Calculated properties

DFT-LDA predicts that Au2 Mg3 Ni1 (space group P4/mmm) has a volume of 15.5 Å³/atom.

DFT (PBEsol) gives Al6 Co1 Cr4 Fe1 (space group Amm2) (remark: not the ground state) a volume of 12.8 Å³/atom.

Experiment gives TiRh (P4/mmm) a volume of 14.60 Å³/atom (diffraction). DFT (PBEsol) gives TiRh (space group P4/mmm) a volume of 14.4 Å³/atom.

r2SCAN meta-GGA gives ScY2GaN4 (space group Cmmm) a volume of 12.9 Å³/atom.

DFT (PBEsol) gives Au2Ge3 (space group P63/mmc) a volume of 19.7 Å³/atom.

r2SCAN meta-GGA gives Bi1 Br6 In1 Li2 (space group R-3) a volume of 33.3 Å³/atom.

PET-MAD-S 1.6 (machine-learned potential) gives As1 Fr1 K1 Na1 (space group P-3m1) (remark: doubtful: it relaxed to a cell whose proportions differ from the given one's by over 8%) a volume of 45.2 Å³/atom.

In the lab, unstrained Se1 V1 (P63/mmc) shows a volume of 16.59 Å³/atom (diffraction). SevenNet-l3i5 (machine-learned potential) gives Se1 V1 (space group P6_3/mmc) (ε_[1-100] = +2.4%, uniaxial) (remark: not the ground state) a volume of 17.9 Å³/atom.

SCAN+rVV10 predicts that CrIn (space group P4/nmm) (remark: not the ground state; doubtful) has a volume of 16.9 Å³/atom.

r2SCAN meta-GGA gives Ti4CrMoCo2 (space group P4/mmm) a volume of 14.3 Å³/atom.

PET-MAD-S 1.6 (machine-learned potential) predicts that Cu1 Fe1 Nb3 (space group Fmmm) (-0.75% equibiaxial strain in (001)) has a volume of 15.8 Å³/atom.

r2SCAN meta-GGA gives Cd3 Se4 Sn1 (space group I4/mmm) (-3% equibiaxial strain in (001)) a volume of 23.1 Å³/atom.

r2SCAN meta-GGA gives Co3 Zr1 (space group Pm-3m) a volume of 12.9 Å³/atom.

Experimentally, unstrained MoSi2 (I4/mmm) has a volume of 13.42 Å³/atom (diffraction). r2SCAN meta-GGA gives beta-MoSi2 (space group P6222) (-0.5% uniaxial strain along [11-20]) a volume of 13.3 Å³/atom.

GAM gives InBiTa2O8 (space group I-4) a volume of 13.2 Å³/atom.

r2SCAN meta-GGA gives NbMoIr6 (space group P-6m2) a volume of 14.7 Å³/atom.

In experiments on F6 Mo1 (Pnma) at ambient pressure, the volume is 14.21 Å³/atom (diffraction). HSE06+D3 predicts that F6 Mo1 (space group P-31m) (1 GPa) has a volume of 14.0 Å³/atom.

As measured, VRu (Pm-3m) at ambient pressure has a volume of 13.50 Å³/atom (diffraction). r2SCAN meta-GGA predicts that B2 VRu (space group Pm-3m) (at 12 GPa) has a volume of 12.8 Å³/atom.

SevenNet-0 (machine-learned potential) gives Mo12Co3Ir (space group Fm-3) a volume of 15.0 Å³/atom.

HSE06 hybrid DFT predicts that Co1 Hg4 Y5 (space group P4/mmm) (2 GPa) has a volume of 24.0 Å³/atom.

rMS-RPBEl gives Co2 Ni1 Ti1 (space group P4/mmm) a volume of 11.6 Å³/atom.

SCAN+rVV10 predicts that C1 Te2 (space group Cmce) has a volume of 33.0 Å³/atom.

DFT (PBEsol) predicts that Hf4 Ni2 Pd1 Pt1 Si4 (space group Pm) has a volume of 17.0 Å³/atom.

PET-OMAD-S+D3(BJ) (machine-learned potential) gives ordered MoS0.5Se1.5 (space group Cm) a volume of 18.0 Å³/atom.

Experimentally, CuInS2 (I-42d) at ambient pressure has a volume of 21.20 Å³/atom (diffraction). DFT (PBEsol) gives roquesite (CuInS2) (6 GPa) a volume of 19.5 Å³/atom.

Experimentally, O1 Sn1 (P4/nmm) at ambient pressure has a volume of 18.13 Å³/atom (296 K, diffraction). rev-vdW-DF2 predicts that O1 Sn1 (space group Cmce) (6 GPa) has a volume of 15.5 Å³/atom.

DFT (PBEsol) predicts that C1 Sb1 V2 (space group P6_3/mmc) (+3% equibiaxial strain in (0001)) has a volume of 13.7 Å³/atom.

MACE-MPA-0+D3(BJ) (machine-learned potential) gives Br1 H3 N1 Na1 (space group P2_1) a volume of 15.8 Å³/atom.

r2SCAN meta-GGA gives As1 F5 Fr2 O1 (space group I4mm) a volume of 21.8 Å³/atom.

SevenNet-l3i5 (machine-learned potential) gives Cr1 Nb9 (space group P4/mmm) a volume of 17.7 Å³/atom.

In experiments on Br6 C18 (Fdd2) at ambient pressure, the volume is 19.28 Å³/atom (150 K, diffraction). r2SCAN+D3(BJ)-ATM predicts that Br6 C18 (space group Fdd2) (1.5 GPa) has a volume of 17.6 Å³/atom.

DFT (PBEsol) gives Ba2 Mg1 P2 (space group Cmc2_1) a volume of 29.6 Å³/atom.